DFT results

At the DFT-PBEsol level, Pd3AuSn6 (space group R-3m) shows a DOS within ~0.2 eV of E$_{F}$ of 0.332 states/eV per atom, a Hill-averaged shear modulus G$_{H}$ of 27.95 GPa, an isotropic Young's modulus in the Voigt–Reuss–Hill (VRH) scheme of 76.47 GPa, a C$_{11}$ of 127.7 GPa, a C$_{12}$ of 84.51 GPa and a C$_{13}$ of 71.17 GPa.
According to WC, ScTi3Bi2P2 (space group P3m1) has a DOS within ~0.2 eV of E$_{F}$ of 0.731 states/eV per atom.
According to sX-LDA, TiTaRe4 (space group F-43m) has a DOS within ~0.2 eV of E$_{F}$ of 0.922 states/eV per atom.
According to r2SCAN+rVV10, Sr$_{2}$RhAl (space group R3m) has a DOS within ~0.2 eV of E$_{F}$ of 0.679 states/eV per atom and an average Fermi velocity of 4.543 10⁵ m/s.
According to N12, Ta$_{2}$TiSiC$_{4}$ (space group P3m1) (biaxially strained by +1% in the (10$\bar{1}$0) plane) has a DOS within ~0.2 eV of E$_{F}$ of 0.496 states/eV per atom, a strain energy of 2.231 meV per atom and an average in-plane normal stress (+ tensile, − compressive) of 2.967 GPa.
According to DFT-r2SCAN, Pt$_{6}$CdAl (space group P4/mmm) has a DOS within ~0.2 eV of E$_{F}$ of 0.774 states/eV per atom, a Hill-averaged shear modulus G$_{H}$ of 69.90 GPa, an isotropic Young's modulus in the Voigt–Reuss–Hill (VRH) scheme of 190.2 GPa, a C$_{11}$ of 282.8 GPa, a C$_{12}$ of 204.1 GPa and a C$_{13}$ of 193.6 GPa.
At the DFT-PBEsol level, ZrVCu$_{2}$Ga$_{4}$ (space group P4mm) shows a DOS within ~0.2 eV of E$_{F}$ of 0.540 states/eV per atom, a Hill-averaged shear modulus G$_{H}$ of 70.52 GPa, an isotropic Young's modulus in the Voigt–Reuss–Hill (VRH) scheme of 177.8 GPa, a C$_{11}$ of 206.0 GPa, a C$_{12}$ of 93.56 GPa and a C$_{13}$ of 85.43 GPa.
According to DFT-HSE06, Ru$_{4}$CoAu$_{4}$ (space group I4/mmm) has a DOS within ~0.2 eV of E$_{F}$ of 0.484 states/eV per atom, a spin polarization near E$_{F}$ of 11.32 % and a largest single-site spin moment (m$_{max}$) of 2.538 μB.
According to DFT (LDA), Pb$_{2}$ZnReO$_{6}$ (space group I4/m) has a DOS within ~0.2 eV of E$_{F}$ of 0.452 states/eV per atom and a largest single-site spin moment (m$_{max}$) of 0.000 μB.
According to DFT (LDA), TiNi$_{2}$Ga (space group P4/mmm) has a DOS within ~0.2 eV of E$_{F}$ of 0.812 states/eV per atom and an average Fermi velocity of 2.617 10⁵ m/s.
According to MS-PBEl, Cu2YMnSe4 (space group I-42m) has a DOS within ~0.2 eV of E$_{F}$ of 0.475 states/eV per atom, a spin polarization near E$_{F}$ of 98.40 % and a largest single-site spin moment (m$_{max}$) of 4.013 μB.
According to DFT-PBEsol, Ca2CrO4 (space group I4/mmm) (+3% shear strain between [110] and [001]) has a DOS within ~0.2 eV of E$_{F}$ of 0.324 states/eV per atom, a spin polarization near E$_{F}$ of 85.36 %, a largest single-site spin moment (m$_{max}$) of 1.616 μB, a strain energy of 2.779 meV per atom and a shear stress τ of 2.594 GPa.
According to HSEsol, Co$_{5}$Ni (space group Cmmm) (-0.8% strain applied along the [100] axis) has a DOS within ~0.2 eV of E$_{F}$ of 0.339 states/eV per atom, a spin polarization near E$_{F}$ of -45.33 %, a largest single-site spin moment (m$_{max}$) of 2.094 μB, a strain energy of 0.257 meV per atom and a uniaxial stress σ (positive in tension) of -0.827 GPa.
At the DFT-r2SCAN level, Pd3Co (space group P63/mmc) (-0.75% biaxial strain in the (0001) plane) shows a DOS within ~0.2 eV of E$_{F}$ of 1.014 states/eV per atom, a spin polarization near E$_{F}$ of -72.76 % and a largest single-site spin moment (m$_{max}$) of 2.274 μB. Measurements on unstrained Pd3Co (alloy, Fm-3m) find an ordered moment of 2 μB (for Co, neutron diffuse scattering).
At the DFT-r2SCAN level, YCo (space group Cmcm) shows a DOS within ~0.2 eV of E$_{F}$ of 0.964 states/eV per atom and an average Fermi velocity of 1.820 10⁵ m/s.
At the DFT-r2SCAN level, Sc2MnCuSn4 (space group Amm2) shows a DOS within ~0.2 eV of E$_{F}$ of 0.398 states/eV per atom, a spin polarization near E$_{F}$ of 10.56 % and a largest single-site spin moment (m$_{max}$) of 3.084 μB.
According to LAK, Ir7Sn (space group Fm-3m) (remark: doubtful: the average over energy may be far from the value at the Fermi level itself, and can even change the other way) has a DOS within ~0.2 eV of E$_{F}$ of 0.694 states/eV per atom.
According to DFT-r2SCAN, Ba$_{2}$Au$_{4}$Zn$_{3}$Ga (space group P$\bar{4}$m2) (biaxially strained by +1.5% in the (001) plane) has a DOS within ~0.2 eV of E$_{F}$ of 0.381 states/eV per atom and an average in-plane normal stress (+ tensile, − compressive) of 0.942 GPa.
At the HSE12 level, Mg$_{2}$AgAl (space group P6$_{3}$/mmc) shows a DOS within ~0.2 eV of E$_{F}$ of 0.201 states/eV per atom.
At the TM level, Ag$_{2}$AuSb$_{4}$ (space group C2/m) (+1% (001) biaxial strain, out-of-plane dimension fixed) (remark: doubtful: a control may not isolate what it is meant to, or may not be quite as described) shows a DOS within ~0.2 eV of E$_{F}$ of 0.516 states/eV per atom.
According to rev-vdW-DF2, W$_{2}$SnS$_{6}$ (space group P3m1) (-3% (0001) biaxial strain, out-of-plane dimension fixed) has a DOS within ~0.2 eV of E$_{F}$ of 0.175 states/eV per atom, a strain energy of 27.14 meV per atom and an average in-plane normal stress (+ tensile, − compressive) of -7.590 GPa.
According to BEEF-vdW, RuCo$_{6}$ (space group C2/m) (biaxially strained by +1% in the (100) plane) has a DOS within ~0.2 eV of E$_{F}$ of 1.462 states/eV per atom, a spin polarization near E$_{F}$ of -31.76 % and a largest single-site spin moment (m$_{max}$) of 1.661 μB.
According to DFT (LDA), Mn$_{3}$PbGe$_{2}$ (space group P6/mmm) has a DOS within ~0.2 eV of E$_{F}$ of 0.574 states/eV per atom, a spin polarization near E$_{F}$ of -3.77 %, a Hill-averaged shear modulus G$_{H}$ of 88.98 GPa, an isotropic Young's modulus in the Voigt–Reuss–Hill (VRH) scheme of 222.8 GPa, a C$_{11}$ of 274.6 GPa and a C$_{12}$ of 95.51 GPa.
According to DFT (LDA), Hf2Ir3Ni3 (space group Pmmm) (+0.75% biaxial strain in the (010) plane) has a DOS within ~0.2 eV of E$_{F}$ of 0.886 states/eV per atom.
According to rMS-RPBEl, Y$_{3}$Pd$_{2}$In$_{3}$ (space group P$\bar{6}$2m) (biaxially strained by -0.8% in the (0001) plane) has a DOS within ~0.2 eV of E$_{F}$ of 0.612 states/eV per atom, a strain energy of 1.255 meV per atom and an average in-plane normal stress (+ tensile, − compressive) of -0.853 GPa.
According to DFT-r2SCAN, CaRhCoP$_{2}$ (space group I$\bar{4}$m2) (under an applied pressure of 8 GPa) has a DOS within ~0.2 eV of E$_{F}$ of 0.435 states/eV per atom, a spin polarization near E$_{F}$ of 24.67 % and a largest single-site spin moment (m$_{max}$) of 0.955 μB.
According to DFT-r2SCAN, Sc$_{4}$CuSeS$_{2}$ (space group P2/m) has a DOS within ~0.2 eV of E$_{F}$ of 0.579 states/eV per atom.
According to DFT-PBEsol, TiGa$_{3}$ (space group Pm$\bar{3}$m) has a DOS within ~0.2 eV of E$_{F}$ of 0.567 states/eV per atom and an average Fermi velocity of 5.432 10⁵ m/s.
At the DFT-HSE06 level, Zn$_{2}$GeAs$_{3}$ (space group Cm) shows a DOS within ~0.2 eV of E$_{F}$ of 0.257 states/eV per atom.
According to HISS, RhAu$_{3}$Cu$_{4}$ (space group I4/mmm) has a DOS within ~0.2 eV of E$_{F}$ of 0.263 states/eV per atom, a Hill-averaged shear modulus G$_{H}$ of 44.31 GPa, an isotropic Young's modulus in the Voigt–Reuss–Hill (VRH) scheme of 121.2 GPa, a C$_{11}$ of 218.9 GPa, a C$_{12}$ of 103.9 GPa and a C$_{13}$ of 143.1 GPa.
According to DFT-PBEsol, La$_{2}$MnPd$_{3}$P$_{4}$ (space group P$\bar{4}$m2) (remark: not the ground state) has a DOS within ~0.2 eV of E$_{F}$ of 0.486 states/eV per atom, a spin polarization near E$_{F}$ of -33.92 %, a Hill-averaged shear modulus G$_{H}$ of 53.51 GPa, an isotropic Young's modulus in the Voigt–Reuss–Hill (VRH) scheme of 140.3 GPa, a C$_{11}$ of 188.0 GPa and a C$_{12}$ of 87.84 GPa.
At the HSEsol+SOC level, Co3GaC (space group Pm-3m) (remark: doubtful: the average over energy may be far from the value at the Fermi level itself, and can even change the other way) shows a DOS within ~0.2 eV of E$_{F}$ of 0.173 states/eV per atom.